Task: estimate the r²SCAN result for magnesium bromide (P-3m1, trigonal).
Answer: formation energy -1.72 eV per atom
Measurements on it find a formation enthalpy of -123.9 kcal/mol (298 K).

Task: estimate the RPBE result for half-Heusler YNiSb.
Answer: formation energy -0.88 eV per atom

Q: What does r²SCAN give for Ba6Al4(B6O13)(B6O14)(BO3)2 (P-1)?
A: The formation energy is -2.96 eV per atom.

Q: What does LAK give for dicopper tin trisulfide (Cc, monoclinic)?
A: The formation energy is -0.46 eV per atom.
In experiments on it, the formation enthalpy is -263.8 kJ/mol, or -0.4557 eV/atom (powder, measured enthalpy of 2CuS + SnS reaction).

Q: What does B3LYP give for Y2Mo4O15 (P21/c, monoclinic)?
A: The formation energy is -2.67 eV per atom.

Task: estimate the PBE0 result for Ta4AlC3 MAX phase.
Answer: formation energy -0.72 eV per atom

Task: estimate the rev-vdW-DF2 result for sodium telluride (Fm-3m, cubic).
Answer: formation energy -0.94 eV per atom
In experiments on it, the formation enthalpy is -349.4 kJ/mol (298 K).

Q: What does PBEsol give for Ti2Ag (I4/mmm, tetragonal)?
A: The formation energy is -0.07 eV per atom.
As measured, it has a formation enthalpy of -6.901 kJ/mol (powder, direct synthesis calorimetry).

Q: What does HSE06 give for zinc-blende aluminium phosphide (F-43m, cubic)?
A: The formation energy is -0.74 eV per atom.
Measurements on it find a formation enthalpy of -39.3 kcal/mol (298 K).

Task: estimate the r²SCAN result for ZnCr2O4 (Fd-3m).
Answer: formation energy -2.28 eV per atom
In experiments on it, the formation enthalpy is -1554 kJ/mol (298 K).

Task: estimate the r2SCAN+U result for braunite Mn7SiO12.
Answer: formation energy -2.23 eV per atom
Experiment gives Mn7SiO12 (I41/acd) a formation enthalpy of -4260 kJ/mol (braunite, 298.15 K).

Q: What does vdW-DF3-opt2 give for galena (PbS) (Fm-3m)?
A: The formation energy is -0.60 eV per atom.
As measured, PbS (Fm-3m) has a formation enthalpy of -100.4 kJ/mol (298 K).